We ran PBEsol on Bi3InSe6 [P21/m, monoclinic] and found that its lattice constant a is 11.80 Å, its lattice constant b is 4.134 Å, its lattice constant c is 12.54 Å, its density is 6.753 g/cm³, its mean distance to the nearest neighbour is 2.705 Å and its β of the conventional cell is 102.2 °.
We ran r2SCAN+D3(BJ)-ATM on a (10-11) slab of hexagonal close-packed aluminium (15.3 Å slab) and found that its work function is 4.24 eV. Experiment gives Al (α-Al, fcc, Fm-3m) a work function of 4.28 eV.
We ran LDA (VWN) on a (110) slab of NbPd2 [I4/mmm, tetragonal] (7.1 Å slab) and found that its density of states within about 0.2 eV of the Fermi level is 0.809 states/eV per atom.
When a (100) slab of Au3AgSn2 [Cmcm, orthorhombic] (12.0 Å slab) is calculated with HSE12s (remark: doubtful: it includes the strain energy of another functional's geometry), the surface energy is 0.48 J/m2.
When hexagonal tungsten monocarbide [P-6m2, hexagonal] is calculated with r²SCAN, the lattice constant a is 2.912 Å and the lattice constant c is 2.836 Å. In the lab, it shows a = 2.91 Å (hP2).
When a (100) slab of Cs2CaCl2I2 [I4/mmm, tetragonal] (5.4 Å slab) is calculated with HSE06, the electron affinity is 1.37 eV.
We ran PET-OMat-S (machine-learned potential) on Cd substituting for Ag (5-fold site) in BaAg3Sn [I4mm, tetragonal] (1 out of 15) and found that its substitution energy is -0.13 eV.
When a sheet of HfZrSe2Te2 [Pm] (1 layer) is calculated with rVV10, the work function is 4.92 eV.
We ran HSE06 on Se substituting for O in Sr4NiO6 [R-3c] (8.33% Se) (remark: doubtful: the moment doesn't fit the electron count, so bands are partly filled on this k-mesh) and found that its computed widest gap near the Fermi level is 0.397 eV, its computed gap between filled and empty levels is 0.000 eV, its net spin moment of the cell is 1 μB and its largest spin moment on one atom is 0.754 μB.
When Hf2TaMoSi2 [Pmc21, orthorhombic] is calculated with r²SCAN, the lattice constant a is 3.532 Å, the lattice constant b is 8.305 Å and the lattice constant c is 6.934 Å.
When Ga3Al2As2Sb3 [I-4m2, tetragonal] is calculated with PBEsol, the lowest optical phonon at the zone centre (negative if imaginary) is 44.35 cm⁻¹.
We ran HSEsol+SOC on the (11-20) surface of Zn2InSb2 [P-3m1] (6.5 Å film) and found that its computed band gap is 0.00 eV.
We ran HSE06 on a (100) slab of MnCoGa [I4mm, tetragonal] (4.4 Å slab) and found that its computed band gap is 0.00 eV.
We ran r²SCAN on Sn substituting for Ni in SrLaNiO4 [I4mm] (1 in 5) and found that its density of states within about 0.4 eV of the Fermi level is 0.097 states/eV per atom, its spin polarisation near the Fermi level is 93.50 %, its net spin moment of the cell is 5 μB and its largest spin moment on one atom is 1.149 μB.
We ran r²SCAN on a neutral Br monovacancy (4-fold site) in RbAgBr3 [I4/m, tetragonal] (30-atom simulation cell) and found that its mean outward shift of the defect site's first shell of neighbours is -0.037 Å and its largest shift of a host atom is 0.509 Å.
We ran PBEsol on a neutral Nb monovacancy in SrNbO3 [R-3c, rhombohedral] (vs. pure elements, 40 atoms/cell) and found that its defect formation energy is 2.07 eV.
We ran LDA on a neutral As vacancy (site 3 of 3) in In6PAs5 [R3] (48-atom cell) and found that its computed widest gap near the Fermi level is 0.297 eV and its computed gap between filled and empty levels is 0.000 eV.
When a neutral Be-on-Zn antisite (site 1 of 6) in BePbZn6S8 [Cm, monoclinic] (vs. pure elements, 32 atoms/cell) is calculated with PET-OMat-S (machine-learned potential), the defect formation energy is -0.01 eV.
When a neutral Pt-on-Co antisite in Fe3Co4Pt [I4/mmm, tetragonal] (vs. pure elements, 32 atoms/cell) is calculated with HSE06 (remark: doubtful: it includes the strain energy of another functional's geometry), the defect formation energy is -0.01 eV.
We ran r²SCAN on ZrAgAl [P-6m2] and found that its density of states within about 0.2 eV of the Fermi level is 0.580 states/eV per atom and its mean Fermi velocity is 4.068 10⁵ m/s.
When Co5NiIn2 [I4/mmm] is calculated with PBEsol (remark: doubtful: the cell and its end members may not have kept one structure), the energy of mixing from Ni3In and Co3In in the Pm-3m structure is 3.018 meV/atom.
When a (100) slab of Pb2OF2 [P42/nmc, tetragonal] (12.3 Å slab) is calculated with HSE06, the mean distance to the nearest neighbour is 2.310 Å, the distance between the film's outermost nuclei is 12.38 Å and the shortest distance between two atoms is 2.220 Å.
When a (110) slab of ordered LaIn0.5Ga0.5 [Fm-3m, cubic] (10.8 Å slab) is calculated with rev-vdW-DF2, the work function is 3.08 eV.
We ran PET-OMat-S (machine-learned potential) on a (010) slab of LaY2RhPd2Sn3 [Amm2, orthorhombic] (19.4 Å slab) and found that its surface energy is 1.07 J/m2.
We ran PBEsol on La5YBi2Te4 [C2] and found that its volume is 32.7 Å³/atom.
We ran rVV10 on Tl2ZrBr6 [R-3, rhombohedral] (remark: doubtful: the cell is unstable against strain in DFT) and found that its elastic constant C11 is 23.01 GPa, its elastic constant C12 is 18.23 GPa, its elastic constant C13 is 16.53 GPa, its elastic constant C33 is 33.49 GPa and its elastic constant C44 is 1.71 GPa.
When a (100) slab of FeRh2Ge [I4/mmm, tetragonal] (5.9 Å slab) is calculated with PBEsol, the net moment is 0.94 μB/atom.
We ran PBEsol on As substituting for Ir in VIr3 [Pm-3m, cubic] (1 out of 24) and found that its density of states within about 0.4 eV of the Fermi level is 0.752 states/eV per atom.
We ran PBEsol+D3(BJ) on InGa3N4 [P-4m2] and found that its computed widest gap near the Fermi level is 0.849 eV and its computed gap between filled and empty levels is 0.849 eV. Experimentally, In0.25Ga0.75N (alloy, wurtzite, P63mc) has a band gap of 2.71 eV (film, spectroscopic ellipsometry).
When Se substituting for Te in HgGaSbTe [R3m] (6.25% Se) is calculated with r²SCAN, the computed gap between filled and empty levels is 0.000 eV.
When F substituting for C in dititanium carbide [R-3m, rhombohedral] (1 out of 12) is calculated with r²SCAN, the substitution energy is -1.08 eV.
We ran r²SCAN on the (10-10) surface of ScPtNiGa [P63mc] (10.8 Å film) and found that its work function is 3.81 eV.